First-principles data

Cr1 Cs1 Mn1 N4 Sr1 (No. 57) | PBEsol | volume: 16.2 Å³/atom
VSi2 (Cmcm) | r2SCAN | volume: 12.8 Å³/atom; vs experiment: VSi2 (P6422): volume 12.82 Å³/atom (diffraction)
Cl1 Nb1 S5 W2 (No. 6) | HSE06+D3 | volume: 17.2 Å³/atom
Hf2 O5 Sn1 (No. 14) | HSE06 | volume: 13.9 Å³/atom